DFT results

HSE gives Ti₂Ru [P3̄m1] a calculated bandgap energy of 0.0 eV.
SG4 predicts that BiSbSe₃ [C2/m] has an atomic volume of 26 Å³ per atom.
GGA-PBEsol gives LaPtO₄ [P1̄] a density of electronic states g(E) within roughly 0.2 eV on either side of the Fermi level of 0.567 states/eV per atom.
mBEEF predicts that theta-Al2O3 [C2/m] (+3.38% shear strain between [100] and [010]) (remark: doubtful: the differences between the cells may be largely numerical noise or rounding) has an electron band mass of 0.40 m_0.
GGA-PBEsol predicts that TaAg₈ [I4/mmm] (-1.6% biaxial strain in the (001) plane) has a density of electronic states g(E) within roughly 0.2 eV on either side of the Fermi level of 0.585 states/eV per atom, a strain energy per atom of 1.928 meV per atom and a mean in-plane stress (negative in compression) of -1.209 GPa.
GGA-PBEsol gives Pt₄NiGa [Cmmm] (spins alternating (110) planes) a density of 17.97 g/cc and a nearest-neighbor distance averaged over all atoms of 2.615 Å.
GGA-PBEsol predicts that ZrTi₅S₈ [Cmmm] has a density of electronic states g(E) within roughly 0.4 eV on either side of the Fermi level of 0.673 states/eV per atom.
r²SCAN gives Ag₂CuAlSe₄ [I4̄] an E_f of -0.4 eV/atom.
r²SCAN gives MnCoNi₁₄ [Amm2] (-2.4% uniaxial strain along [010]) an atomic volume of 11 Å³ per atom.
LDA (VWN) predicts that VCuZn₂ [P4/mmm] (remark: not the ground state) has a net spin moment of 0.0 μ_B/atom.
GGA-PBEsol gives W₃MoO₁₂ [Pmmm] (+1.6% biaxial strain in the (010) plane) (remark: doubtful: the gap is so narrow that the bands may be inverted) an electron band mass of 0.22 m_0.
rVV10 predicts that C14H22CuN4 [P-1] (at 1 GPa) (remark: doubtful: the cell isn't fully relaxed) has a hole conductivity effective mass (directional harmonic mean) of 6.043 m_0 and a highest spin moment of any atom of 0.550 μB.
rVV10 predicts that SnSSe [R3m] (on the lattice of WSSe) has a calculated bandgap energy of 0.0 eV. In the lab, SnSSe (alloy, P-3m1) shows a band gap of 1.59 eV (nanostructure, diffuse reflectance).
GW (G0W0@r2SCAN) gives CdIn₂SiO₆ [R3] a calculated minimum direct energy gap of 2.824 eV.
GGA-PBEsol gives BaV₃O₈ [C2/m] an atomic volume of 15 Å³ per atom.
r²SCAN predicts that PtCu [Pm3̄m] has an E_f of -0.1 eV/atom.